## Cd4SSeTe2 (P-42m)
PBEsol results
lowest zone-centre optic mode frequency (negative when imaginary): 38.10 1/cm

## intermetallic Ba2CaAl (#123)
WC results
N(E) within ~0.2 eV of E_F: 0.929 states/eV per atom
average v_F: 2.941 10⁵ m/s

## yttrium silver aluminum germanide (Y3AgAl3Ge2) (#189)
OFR2 results
volume: 19.9 Å³/atom

## tin oxide (Sn2O) (#164)
r2SCAN results
formation energy from the elements: -0.39 eV atom⁻¹

## Ba2ScTaO6 (P4/mmm)
SevenNet-0 (machine-learned potential) results
lowest zone-centre optic mode frequency (negative when imaginary): 28.32 1/cm

## CdAg2GeS4 (#121), +1% axial strain in the [100] direction
PET-OMat-S (machine-learned potential) results
remark: without LO-TO splitting
ω_max(Γ): 343 1/cm

## Ga3As2Sb (#31)
PET-MAD-S 1.6 (machine-learned potential) results
volume: 24.7 Å³/atom

## beta-Si3N4, +1% axial strain in the [0001] direction
GFN1-xTB (tight binding) results
volume: 11.4 Å³/atom
lab value: unstrained Si3N4 (P63/m): volume = 10.39 Å³/atom (200 K, diffraction)

## YCd2PO6 (#148)
MACE-MPA-0 (machine-learned potential) results
compression modulus: 156 GPa

## intermetallic HfZrMoNi (#99)
MS-B86bl results
formation energy from the elements: -0.24 eV atom⁻¹

## NaKS (F-43m)
PBEsol results
volume: 28.3 Å³/atom

## MgRbH2F (#123), +1.5% axial strain in the [110] direction
LDA results
theoretical band-gap energy: 0.53 eV